Computed values

| Formula | Symmetry | System | Functional | Remark | Result | observed |
|---|---|---|---|---|---|---|
| MnO | P42/mmc | - | PBEsol | not the ground state | density 5.461 g/cm³; mean distance to the nearest neighbour 1.929 Å; lattice constant a 2.938 Å; lattice constant c 4.999 Å; mean distance from the Mn site to its 4 nearest neighbours 1.929 Å | MnO (Fm-3m): density 5.39 g/cm³ (single crystal, 298 K) |
| Sb | Pm-3m | - | PBEsol | - | bulk modulus 63 GPa | Sb (R-3m): bulk modulus 39.7 GPa (298 K, high-pressure X-ray diffraction) |
| Tl2Ti3VO9 | C2/m | - | PBE+U | - | largest spin moment on one atom 1.030 μB | - |
| polar orthorhombic HfO2 | Pca21 | (001) plane strained biaxially by -1.5% | CHGNet 0.3.0 (machine-learned potential) | - | energy relative to the unstrained cell 5.500 meV/atom; mean in-plane stress, positive in tension -5.574 GPa | - |
| Zr2Ti2Si3Ge | Pm | biaxially strained by +2.4% in the (100) plane, cell otherwise fixed | PBE | - | mean distance to the nearest neighbour 2.602 Å; shortest distance from Si to its first shell of neighbours 2.474 Å; longest distance from Si to its first shell of neighbours 3.023 Å | - |
| HfPdSe4 | P2/m | +2% biaxial strain in the (100) plane | rev-vdW-DF2 | doubtful | density of states within about 0.2 eV of the Fermi level 0.260 states/eV per atom | - |
| GaLuO3 | R3c | - | LDA | doubtful: it includes the strain energy of another functional's geometry | formation energy -3.0 eV/atom | - |
| YAl3B2N6 | P3m1 | - | PBE | - | mean electron effective mass 1.57 m_e | - |
| As4Se4BrClI2 | - | freestanding sheet, uniaxial strain of +1.5% parallel to the shortest primitive vector | TPSS | - | hole mass (harmonic mean over directions) 1.084 m_e | - |
| InGaAlAs3 | Cm | - | PBEsol | - | mean electron effective mass 0.04 m_e | - |
| W2TiVO8 | Immm | - | PET-OMat-S (machine-learned potential) | not the ground state; doubtful: it relaxed to a cell whose proportions differ from the given one's by over 8%; without LO-TO splitting | highest zone-center phonon frequency 814 cm-1 | - |
| InAsN2 | P-4m2 | - | PBEsol | - | calculated band gap 0.0 eV | - |
| LiAgF2 | Cm | - | PBEsol | - | lattice constant a 10.57 Å; lattice constant b 2.856 Å; lattice constant c 10.03 Å; density 5.526 g/cm³; mean distance to the nearest neighbour 2.048 Å; β of the conventional cell 114.5 ° | - |
| CuI | P4/nmm | - | PBE+D3(BJ) | - | density 6.289 g/cm³; mean distance to the nearest neighbour 2.646 Å; lattice constant a 4.023 Å; lattice constant c 6.215 Å; shortest distance from Cu to another atom 2.646 Å | CuI (marshite, F-43m): density 5.67 g/cm³ |
| LiPb2O6I | Fm-3m | -1.5% biaxial strain in the (111) plane | PET-MAD-S 1.6 (machine-learned potential) | - | volume 13 Å³/atom | - |
| ordered In0.2Ga0.8As | Imm2 | biaxially strained by +2% in the (001) plane, cell otherwise fixed | GFN1-xTB (tight binding) | - | energy relative to the unstrained cell 7.542 meV/atom; mean in-plane stress, positive in tension 2.382 GPa | - |
| WNbO4 | Cmmm | -0.5% uniaxial strain along [010] | PBEsol | - | calculated band gap 0.0 eV | - |
| ordered Ta0.5Nb0.5Bi | Imm2 | - | PBE | - | bulk modulus 108 GPa | - |
| VW2MoSi8 | P2/m | (010) plane strained biaxially by -2% | WC | - | density of states within about 0.4 eV of the Fermi level 0.240 states/eV per atom | - |
| layered α-LiAlO2 | - | (0001) plane strained biaxially by +1.2% | PBEsol | - | strain normal to the (0001) plane -0.300 % | - |
| BN | - | freestanding sheet | r2SCAN | - | calculated band gap 5.2 eV | - |
| MnRuP | Pnma | - | PBE | - | formation energy -0.5 eV/atom | - |
| KNbH3 | Pm-3m | - | r2SCAN | - | volume 12 Å³/atom | - |
| spinel ZnNi2O4 | - | ferromagnetically ordered | revPBE | - | density of states within about 0.4 eV of the Fermi level 0.512 states/eV per atom; spin polarisation near the Fermi level 92.25 %; largest spin moment on one atom 0.813 μB | - |
| Rb2NiBi2 | Cmcm | - | PBE | - | net magnetic moment 0.0 μB/atom | - |
| Sr3HfTi2O9 | P-3m1 | (0001) plane strained biaxially by +3% | HSE06 | - | calculated band gap 3.5 eV | - |
| Sn2GaTaO6 | P4/mmm | - | SevenNet-l3i5 (machine-learned potential) | - | lowest optical phonon at the zone centre (negative if imaginary) -162.5 cm⁻¹ | - |
| Nb2Mo2Se5S | Pm | - | vdW-DF-cx | - | calculated band gap 0.0 eV | - |
| TaNb2WO8 | Cmm2 | - | PET-OMAD-S (machine-learned potential) | without LO-TO splitting | highest zone-center phonon frequency 801 cm-1 | - |
| MoHfS4 | Cmmm | - | LAK | - | density of states within about 0.2 eV of the Fermi level 0.800 states/eV per atom | - |
| Hf4C3N | Pm-3m | - | r2SCAN | - | volume 12 Å³/atom | - |
| CdAs | Pbca | - | LAK | - | calculated smallest direct gap 0.979 eV | - |